{"formula": "Y₃NS₃", "sg": "No. 62", "case": "absolute temperature 600 K", "xc": "r²SCAN", "phononic part of the thermal conductivity for heat flow along the crystallographic a axis [W/(m·K)]": 1.3, "b-direction phonon thermal conductivity kph [W/(m·K)]": 2.8, "lattice thermal conductivity along [001] [W/(m·K)]": 1.1}
{"formula": "CdVO3Cl", "sg": "Pnma", "case": "at 300 K", "xc": "r²SCAN", "phononic part of the thermal conductivity for heat flow along the crystallographic a axis [W/(m·K)]": 0.81, "b-direction phonon thermal conductivity kph [W/(m·K)]": 3.5, "lattice thermal conductivity along [001] [W/(m·K)]": 1.4}
{"formula": "ZrCrAgS₄", "sg": "No. 74", "case": "absolute temperature 300 K", "xc": "r²SCAN", "lattice thermal conductivity κL [W/(m·K)]": 2.3, "phonon thermal conductivity of the isotopically pure crystal [W/(m·K)]": 2.3, "lattice contribution to the thermal conductivity with 100 nm grains [W/(m·K)]": 1.6, "lattice thermal diffusivity [mm²/s]": 1.2, "volumetric specific heat at constant volume [MJ/(m³ K)]": 1.82, "anharmonic phonon linewidth as a percentage of phonon frequency (weighted by heat capacity)": 3.2}
{"formula": "Sn₇TiO₁₆", "sg": "No. 71", "case": "absolute temperature 600 K", "xc": "r²SCAN", "phononic part of the thermal conductivity for heat flow along the crystallographic a axis [W/(m·K)]": 11, "b-direction phonon thermal conductivity kph [W/(m·K)]": 9.8, "lattice thermal conductivity along [001] [W/(m·K)]": 12}
{"formula": "Th₃N₄", "sg": "No. 166", "case": "absolute temperature 300 K", "xc": "r²SCAN", "lattice thermal conductivity κL [W/(m·K)]": 5.5, "phonon thermal conductivity of the isotopically pure crystal [W/(m·K)]": 5.5, "lattice contribution to the thermal conductivity with 100 nm grains [W/(m·K)]": 3.7, "lattice thermal diffusivity [mm²/s]": 2.7, "volumetric specific heat at constant volume [MJ/(m³ K)]": 2.05, "anharmonic phonon linewidth as a percentage of phonon frequency (weighted by heat capacity)": 3.3}
{"formula": "AgPd₂P₂O₈", "sg": "No. 70", "case": "absolute temperature 300 K", "xc": "r²SCAN", "phononic part of the thermal conductivity for heat flow along the crystallographic a axis [W/(m·K)]": 7.5, "b-direction phonon thermal conductivity kph [W/(m·K)]": 3.7, "lattice thermal conductivity along [001] [W/(m·K)]": 5.2}
{"formula": "VSbO₄", "sg": "No. 14", "case": "absolute temperature 600 K", "xc": "r²SCAN", "phononic part of the thermal conductivity for heat flow along the crystallographic a axis [W/(m·K)]": 12, "b-direction phonon thermal conductivity kph [W/(m·K)]": 11, "lattice thermal conductivity along [001] [W/(m·K)]": 14}
{"formula": "olivine Mg₂GeO₄", "case": "absolute temperature 600 K", "xc": "r²SCAN", "phononic part of the thermal conductivity for heat flow along the crystallographic a axis [W/(m·K)]": 2.6, "b-direction phonon thermal conductivity kph [W/(m·K)]": 4.5, "lattice thermal conductivity along [001] [W/(m·K)]": 4.7}
{"formula": "ullmannite-type IrSbSe", "case": "absolute temperature 300 K", "xc": "r²SCAN", "lattice thermal conductivity κL [W/(m·K)]": 16, "phonon thermal conductivity of the isotopically pure crystal [W/(m·K)]": 16, "lattice contribution to the thermal conductivity with 100 nm grains [W/(m·K)]": 7.4, "lattice thermal diffusivity [mm²/s]": 8.2, "volumetric specific heat at constant volume [MJ/(m³ K)]": 1.94, "anharmonic phonon linewidth as a percentage of phonon frequency (weighted by heat capacity)": 0.24}
{"formula": "Ba3Zr2S7", "sg": "P42/mnm", "case": "at 300 K", "experiment": "thermal conductivity 0.45 W/(m K) (along c, 295 K, time-domain thermoreflectance)", "xc": "r2SCAN+rVV10", "lattice thermal conductivity κL [W/(m·K)]": 1.0, "phonon thermal conductivity of the isotopically pure crystal [W/(m·K)]": 1.1, "lattice contribution to the thermal conductivity with 100 nm grains [W/(m·K)]": 1.0, "lattice thermal diffusivity [mm²/s]": 0.72, "volumetric specific heat at constant volume [MJ/(m³ K)]": 1.45, "anharmonic phonon linewidth as a percentage of phonon frequency (weighted by heat capacity)": 6.5}
{"formula": "HfPtBa₂O₆", "sg": "No. 225", "case": "absolute temperature 300 K", "xc": "r²SCAN", "lattice thermal conductivity κL [W/(m·K)]": 8.9, "phonon thermal conductivity of the isotopically pure crystal [W/(m·K)]": 9.0, "lattice contribution to the thermal conductivity with 100 nm grains [W/(m·K)]": 6.0, "lattice thermal diffusivity [mm²/s]": 3.6, "volumetric specific heat at constant volume [MJ/(m³ K)]": 2.45, "anharmonic phonon linewidth as a percentage of phonon frequency (weighted by heat capacity)": 1.4}
{"formula": "MnAl2TiO6", "sg": "R3", "case": "at 600 K", "xc": "r2SCAN+U", "phononic part of the thermal conductivity for heat flow along the crystallographic a axis [W/(m·K)]": 5.0, "b-direction phonon thermal conductivity kph [W/(m·K)]": 5.0, "lattice thermal conductivity along [001] [W/(m·K)]": 4.7}